- Y4Pd3Ag (Pmm2): DFT (r2SCAN) V/N 22.9 Å^3/atom
- SrIn$_2$Se$_2$S$_2$ (Cccm, orthorhombic): r2SCAN+rVV10 V/N 27.3 Å^3/atom
- CsCl-type YTl (Pm$\bar{3}$m, cubic): DFT (r2SCAN) V/N 27.0 Å^3/atom; vs measured: volume 26.39 Å³/atom (diffraction)
- YFeCo$_2$ intermetallic (R$\bar{3}$m, rhombohedral): DFT (r2SCAN) V/N 14.9 Å^3/atom
- Li2BiIrO6 (R3): DFT (r2SCAN) V/N 10.9 Å^3/atom
- NiPt5Sb (P4/mmm): DFT (r2SCAN) V/N 16.5 Å^3/atom
- GaTi$_4$Te$_8$ (gallium titanium telluride) (F$\bar{4}$3m, cubic): r2SCAN+rVV10 V/N 27.4 Å^3/atom
- Ba$_2$MgGa$_7$ intermetallic (P$\bar{4}$m2, tetragonal): DFT (r2SCAN) V/N 23.0 Å^3/atom
- Ce2VWN6 (P21/c): DFT (r2SCAN) V/N 11.7 Å^3/atom
- C$_4$H$_4$Li$_2$O$_6$ (P2$_1$/c, monoclinic): r2SCAN+rVV10 V/N 8.6 Å^3/atom; vs measured: volume 8.86 Å³/atom (120 K, diffraction)
- LaIr$_2$Al$_{10}$ intermetallic (Cmcm, orthorhombic): DFT (r2SCAN) V/N 16.5 Å^3/atom
- Mg$_3$PtAu intermetallic (Fmmm, orthorhombic): DFT (r2SCAN) V/N 18.5 Å^3/atom